Simulation summary

Formula, Space group, Case, Functional, Result, experiment
WC-type MoN, -, -, rev-vdW-DF2, density of states within about 0.2 eV of the Fermi energy 0.555 states/eV per atom; ⟨vF⟩ 6.195 10⁵ m/s; energy relative to the P63/mmc phase 87.80 meV/atom, -
Sn3SiO8, R-3, "under biaxial strain of +3% in the (10-10) plane, other dimensions fixed", PBE, mean nearest-neighbor separation 1.948 Å; shortest Si nearest-neighbour distance 1.861 Å; longest center-to-vertex distance in the Si coordination polyhedron 1.905 Å, -
TaTiWC3, Imm2, -, PBE, volume 11 Å³/atom, -
chalcopyrite CdSiAs2, I-42d, -, PBE+D3(BJ), lowest optical phonon frequency at Γ (imaginary shown as negative) 40.06 cm^-1, -
CdGa2O4, I-4, -, r2SCAN, harmonic mean of the directional hole effective masses 0.847 m₀; Voigt–Reuss–Hill shear modulus 27.58 GPa; polycrystalline Young's modulus (Hill) 74.61 GPa; elastic constant C11 124.1 GPa; elastic constant C12 87.42 GPa, -
Fe3Co3Ga2C, P4mm, "under biaxial strain of +1% in the (001) plane, other dimensions fixed", PBEsol, net spin moment 0.8 μB/atom, -
Zr3NbC4, R-3m, -0.5% biaxial strain in the (0001) plane, PBE, strain perpendicular to the (0001) plane 0.289 %, -
Ge3Si, P3m1, "-4.5% biaxial strain in the (0001) plane, other dimensions held", GFN1-xTB (tight binding), E(ε) − E(0) 61.58 meV/atom; average in-plane stress (tensile positive) -10.24 GPa, -
Pb3ZrNb2O9, Cmmm, -, PBEsol, density of states within about 0.4 eV of the Fermi energy 0.318 states/eV per atom, -
PbHgS2, R-3m, -, PET-OMAD-S (machine-learned potential), lowest optical phonon frequency at Γ (imaginary shown as negative) 56.81 cm^-1, -
YNi2Si2, I4/mmm, +0.8% [100] uniaxial strain, PBEsol, volume 15 Å³/atom, unstrained YNi2Si2 (I4/mmm): volume = 14.97 Å³/atom (diffraction)
rutile TiO2, P42/mnm, at 3 GPa, PBE, one-third of the trace of the high-frequency dielectric tensor 7.912; n∞ (orientational average) 2.813, "TiO2 (rutile, P42/mnm) at ambient pressure: electronic permittivity = 7.37 (weighted mean over directions), refractive index = 2.903 (at 589 nm, higher of two principal indices)"